[DFT-HSE06] BeGeN2 in Pbam: theoretical smallest direct band-gap energy Eg,dir = 4.83 eV; vs measured: BeGeN2 (Pmc21): band gap = 4.9 eV (powder, diffuse reflectance)
[DFT-HSE06] tetragonal ordered Ga0.5Al0.5Sb in P-4m2, no. 115: theoretical smallest direct band-gap energy Eg,dir = 1.26 eV
[DFT-HSE06] orthorhombic LiCuP2N4 in P2221, no. 17: theoretical smallest direct band-gap energy Eg,dir = 3.58 eV
[DFT-HSE06] rhombohedral La2InSbN2 in R3m, no. 160: theoretical smallest direct band-gap energy Eg,dir = 1.65 eV, theoretical band gap with SOC = 1.11 eV, ρ = 6.27 g/cm3, decomposition energy (negative if stable) = 16 meV per atom
[DFT-HSE06] orthorhombic LiTl2ZnAlS4 in C222, no. 21: theoretical smallest direct band-gap energy Eg,dir = 2.60 eV, theoretical band gap with SOC = 2.16 eV
[r2SCAN+rVV10] alpha-Ga2O3 in R-3c: theoretical smallest direct band-gap energy Eg,dir = 3.75 eV; vs measured: smallest direct gap = 5.3 eV (α (corundum))
[DFT-HSE06] tetragonal LiBa3TeF5 in P4/nmm, no. 129: theoretical smallest direct band-gap energy Eg,dir = 3.49 eV, theoretical band gap with SOC = 3.20 eV
[DFT-HSE06] trigonal Ga2VO4(AsO4) in P3221, no. 154: theoretical smallest direct band-gap energy Eg,dir = 5.30 eV
[DFT-HSE06] monoclinic MgIn2HfSe4 in P2/m, no. 10: theoretical smallest direct band-gap energy Eg,dir = 0.23 eV, theoretical band gap with SOC = 0.21 eV
[DFT-r2SCAN] monoclinic Ta3NbO4(AsO4)4 in P21, no. 4: theoretical smallest direct band-gap energy Eg,dir = 3.51 eV
[DFT-HSE06] rhombohedral thulium(III) carbodiimide (remark: 4f levels left out): theoretical smallest direct band-gap energy Eg,dir = 5.50 eV, theoretical band gap with SOC = 5.37 eV
[DFT-HSE06] ZnSbO3F in Cm: theoretical smallest direct band-gap energy Eg,dir = 2.92 eV, theoretical band gap with SOC = 2.80 eV
[DFT-HSE06] triclinic TlDy15O23(O2) in P1, no. 1 (remark: 4f levels left out): theoretical smallest direct band-gap energy Eg,dir = 4.23 eV, theoretical band gap with SOC = 4.14 eV
[DFT-HSE06] orthorhombic magnesium germanium nitride: theoretical smallest direct band-gap energy Eg,dir = 4.18 eV; vs measured: MgGeN2 (Pna21): band gap = 4.28 eV (film, optical transmittance)
[DFT-HSE06] tetragonal BaAgZrSbO6 in P4/nmm, no. 129: theoretical smallest direct band-gap energy Eg,dir = 4.30 eV
[DFT-HSE06] Zn2NCl in Pna21: theoretical smallest direct band-gap energy Eg,dir = 3.61 eV; vs measured: band gap = 3.21 eV
[DFT-HSE06] orthorhombic cesium metazirconate in Cmcm, no. 63: theoretical smallest direct band-gap energy Eg,dir = 5.40 eV, theoretical band gap with SOC = 5.39 eV
[DFT-HSE06] orthorhombic ZnHf2O5 in Cmcm, no. 63: theoretical smallest direct band-gap energy Eg,dir = 5.71 eV, ρ = 7.77 g/cm3, decomposition energy (negative if stable) = 66 meV per atom
[DFT-HSE06] orthorhombic ordered Ga0.5Al0.5N in Pmc21, no. 26: theoretical smallest direct band-gap energy Eg,dir = 4.38 eV, theoretical band gap with SOC = 4.38 eV, ρ = 4.76 g/cm3, decomposition energy (negative if stable) = 3 meV per atom
[r2SCAN0] rhombohedral Sr7BePt8F48 in R-3, no. 148: theoretical smallest direct band-gap energy Eg,dir = 5.80 eV, ρ = 5.34 g/cm3, decomposition energy (negative if stable) = 50 meV per atom
[DFT-HSE06] InGa3Te4 in Pm: theoretical smallest direct band-gap energy Eg,dir = 1.55 eV, theoretical band gap with SOC = 1.47 eV
[DFT-HSE06] LiBr in F-43m: theoretical smallest direct band-gap energy Eg,dir = 6.23 eV; vs measured: LiBr (NaCl structure, Fm-3m): band gap = 7.95 eV
[DFT-HSE06] BaCa(O2)2 in C2/m: theoretical smallest direct band-gap energy Eg,dir = 4.11 eV, theoretical band gap with SOC = 4.08 eV, ρ = 4.64 g/cm3, decomposition energy (negative if stable) = 82 meV per atom
[DFT-HSE06] Ba2IrSbO6 in Fm-3m: theoretical smallest direct band-gap energy Eg,dir = 0.98 eV, theoretical band gap with SOC = 1.08 eV, ρ = 8.53 g/cm3, decomposition energy (negative if stable) = 78 meV per atom